- bismuthinite (Bi2S3) (space group #62): r2SCAN formation energy from the elements -0.4 eV atom⁻¹ [lab value: formation enthalpy -143.1 kJ/mol, or -0.2966 eV/atom (298 K, tabulated standard enthalpy of formation)]
- orthorhombic Mo2C (space group #60): PBE formation energy from the elements -0.1 eV atom⁻¹ [lab value: formation enthalpy -52.3 kJ/mol (orthorhombic, 298 K)]
- tetragonal LaCuOTe (space group #129): PBE0 formation energy from the elements -2.1 eV atom⁻¹
- hexagonal Ti2Ga (space group #194): r2SCAN+D3 formation energy from the elements -0.5 eV atom⁻¹ [lab value: formation enthalpy -117 kJ/mol (powder, 298 K, direct synthesis calorimetry)]
- hexagonal BaMnO3 (space group #186): revPBE+D3 formation energy from the elements -2.3 eV atom⁻¹
- cubic Cr23C6 (space group #225): MACE-MPA-0 (a learned potential that was trained on PBE), at its own relaxed structure and not DFT's formation energy from the elements -0.1 eV atom⁻¹ [lab value: formation enthalpy -341 kJ/mol, or -0.122 eV/atom (298.15 K, oxygen-saturated carbide, third-law CO equilibrium)]
- gamma-TiAl: r2SCAN+D3 formation energy from the elements -0.4 eV atom⁻¹ [lab value: formation enthalpy -72.7 kJ/mol]
- cubic Fe2GeO4 (space group #227): PBE formation energy from the elements -1.2 eV atom⁻¹
- monoclinic KEuGeS4 (space group #4): vdW-DF3-opt2 formation energy from the elements -1.2 eV atom⁻¹
- cubic LuH2: r2SCAN+D4 formation energy from the elements -0.8 eV atom⁻¹ [lab value: formation enthalpy -208 kJ/mol]
- anti-CdCl2-type Y2C: HSE06 formation energy from the elements -0.4 eV atom⁻¹
- ThSi2 (space group P6/mmm): r2SCAN+rVV10 formation energy from the elements -0.6 eV atom⁻¹ [lab value: formation enthalpy -174.1 kJ/mol, or -0.6015 eV/atom (hexagonal, 298 K)]
- double perovskite Ba2ZnWO6: r2SCAN+D4 formation energy from the elements -2.7 eV atom⁻¹
- EuWO4 (space group I41/a): PBEsol formation energy from the elements -2.7 eV atom⁻¹
- LaAl (space group Cmcm): HSEsol formation energy from the elements -0.5 eV atom⁻¹
- triclinic Cs2In2(Te4O10)(TeO3)2 (space group #2): PBE0 formation energy from the elements -1.3 eV atom⁻¹
- α-Al2O3 (space group R-3c): revTPSS formation energy from the elements -3.1 eV atom⁻¹ [lab value: formation enthalpy -399 kcal/mol (α, 298 K)]
- MnP-type PtGe (space group #62): SCAN formation energy from the elements -0.6 eV atom⁻¹ [lab value: formation enthalpy -0.4705 eV/atom (direct synthesis calorimetry)]
- orthorhombic YF3: r2SCAN formation energy from the elements -4.5 eV atom⁻¹ [lab value: formation enthalpy -1720 kJ/mol (298 K, thermochemical tables)]
- LiYF4 (space group I41/a): vdW-DF-cx formation energy from the elements -3.8 eV atom⁻¹
- MnAl2O4 spinel (space group #227): MS2 formation energy from the elements -2.7 eV atom⁻¹ [lab value: formation enthalpy -2100.4 kJ/mol (cubic, 298 K)]
- A15 Nb3Pb (space group Pm-3n): HSE06+D3 formation energy from the elements -0.1 eV atom⁻¹ [lab value: formation enthalpy -41.6 kJ/mol (high-temperature direct synthesis calorimetry)]
- 3C-SiC: vdW-DF2 formation energy from the elements -0.1 eV atom⁻¹ [lab value: formation enthalpy -65.3 kJ/mol (β, cubic, 298 K)]
- AgAuTe4 (space group P2/c): optB88-vdW formation energy from the elements -0.1 eV atom⁻¹
- monoclinic ZnAs2: AM05 formation energy from the elements -0.1 eV atom⁻¹ [lab value: formation enthalpy -7.6 kcal/mol (298 K)]
- willemite (Zn2SiO4): rVV10 formation energy from the elements -2.2 eV atom⁻¹ [lab value: formation enthalpy -391.3 kcal/mol (298 K)]
- hexagonal ZrCl3 (space group #193): PET-OMat (a learned potential that was trained on PBE), at its own relaxed structure and not DFT's formation energy from the elements -1.8 eV atom⁻¹ [lab value: ZrCl3 (phase not stated): formation enthalpy -179 kcal/mol (single crystal, 298.15 K)]
- orthorhombic Os2Si3 (space group #60): r2SCAN+rVV10 formation energy from the elements -0.4 eV atom⁻¹ [lab value: formation enthalpy -49.5 kcal/mol (298 K)]
- ferroselite (FeSe2): LDA formation energy from the elements -0.5 eV atom⁻¹ [lab value: formation enthalpy -108.7 kJ/mol (powder, 298.15 K, assessed thermochemical data)]
- rhombohedral CsGeI3: PBE formation energy from the elements -0.9 eV atom⁻¹
- monoclinic NiWO4 (space group #13): rev-vdW-DF2 formation energy from the elements -1.8 eV atom⁻¹ [lab value: formation enthalpy -1127 kJ/mol]
- vacancy-ordered double perovskite Rb2SnBr6 (space group Fm-3m): revPBE+D3 formation energy from the elements -1.3 eV atom⁻¹